Calculated properties

Compound	Space group	System	Theory	Remark	Result	measured
B2 HfPt	Pm-3m	-	DFT-LDA	-	atomic volume 17.4 Å³ per atom	volume = 16.85 Å³/atom (diffraction)
ordered HgSe0.75S0.25	P-43m	+2.4% (001) biaxial strain	PBE+D3(BJ)	-	atomic volume 29.1 Å³ per atom	-
ordered Ga0.5Al0.5P0.25Sb0.75	P-4m2	-	DFT (PBE)	-	m_h* (harmonic average over directions) 0.103 m_0	-
beta-GaS	-	under biaxial strain of +1.6% in the (0001) plane, other dimensions fixed	HSE06@PBE	-	computed lowest direct bandgap 2.166 eV	unstrained GaS (hexagonal layered, P63/mmc): smallest direct gap = 3.1 eV
hcp Hf	-	-	DFT (PBE)	-	near-Fermi-level density of states (DOS, window half-width ≈ 0.2 eV) 0.802 states/eV per atom; mean Fermi speed 3.898 10⁵ m/s	-
ordered Ge0.5Si0.5O2	Cmmm	-1% (001) biaxial strain	rigid-ion Morse (force field)	-	atomic volume 8.8 Å³ per atom	-
Sr4Ga2PN	Amm2	-	r2SCAN meta-GGA	-	D_calc 3.885 g/cm³; mean nearest-neighbor separation 2.777 Å; length of lattice vector a 5.266 Å; length of lattice vector b 4.039 Å; unit cell dimension c 21.50 Å; avg. NN distance at the Ga site (2 neighbors) 2.919 Å	-
ordered InSe0.5S0.5	P3m1	-	PET-OMat-S+D3(BJ) (machine-learned potential)	-	atomic volume 27.7 Å³ per atom	-
Ce2SbO2	I4/mmm	with the lattice vectors of Ce2BiO2	SCAN	-	near-Fermi-level density of states (DOS, window half-width ≈ 0.2 eV) 1.054 states/eV per atom; spin polarization P close to the Fermi level 72.36 %; max. atomic spin moment m_s 0.681 Bohr magnetons	-
Hf2Zr4CO5	P3m1	-	SevenNet-0 (machine-learned potential)	without LO-TO splitting	top zone-centre optical mode 501 cm-1	-
As2OTe2	P4/nmm	-	LDA (VWN)	-	computed band-gap energy 0.00 eV	-
LiFeN	P63mc	-	MACE-MPA-0 (machine-learned potential)	doubtful: it relaxed to a cell whose proportions differ from the given one's by over 8%	lowest ω_opt(Γ) (< 0 if imaginary) 32.09 cm-1	-
CoCuSb6	Pmn21	+4.5% axial strain in the [010] direction	PBE+D3(BJ)	-	maximum distance from Co to its first-shell neighbors 2.691 Å; average transverse strain -2.010 %	-
zinc-blende InAs	F-43m	-1% biaxial strain in the (001) plane	PET-OMat-S (machine-learned potential)	-	atomic volume 29.4 Å³ per atom	unstrained InAs (F-43m): volume = 27.79 Å³/atom (diffraction)
NbVN2	P-6	+3% (0001) biaxial strain	PET-OMat-S (machine-learned potential)	-	energy difference ΔE with respect to the unstrained lattice 36.72 meV/atom; avg. in-plane stress (+ = tension) 18.86 GPa	-
wurtzite BP	-	-	DFT (PBE)	-	atomic volume 11.7 Å³ per atom	BP (F-43m): volume = 11.68 Å³/atom (diffraction)
ordered Sn0.5Ge0.5S0.5Se0.5	Pmc21	+2% (001) biaxial strain	rev-vdW-DF2	-	atomic volume 24.9 Å³ per atom	-
AlB3N4	Imm2	at 4 GPa	PBE+D3(BJ)	-	computed lowest direct bandgap 2.992 eV	-
AlN	P63/mmc	-	MEAM (force field)	-	energy relative to wurtzite 222.7 meV/atom	-
ordered MoS0.25Se0.25Te1.5	Pm	-0.5% axial strain in the [010] direction	PBE+D3(BJ)	doubtful	electron effective mass 0.52 m_0	-
GaGe2SbTe5	P3m1	-	rVV10	-	D_calc 6.007 g/cm³; mean nearest-neighbor separation 2.967 Å; length of lattice vector a 4.276 Å; unit cell dimension c 17.02 Å; avg. NN distance at the Ga site (6 neighbors) 3.006 Å	-
Sc2PI3	P4/mmm	-	DFT (PBE)	-	bulk modulus K 45 GPa	-
Cu	Fm-3m	-	EAM (force field)	doubtful	total energy with respect to the I4/mmm structure -31.14 meV/atom	-
NiCu3	Cmme	-	DFT (PBEsol)	-	D_calc 9.300 g/cm³; mean nearest-neighbor separation 2.418 Å; length of lattice vector a 2.674 Å; length of lattice vector b 4.078 Å; unit cell dimension c 16.33 Å; avg. NN distance at the Ni site (14 neighbors) 2.578 Å	-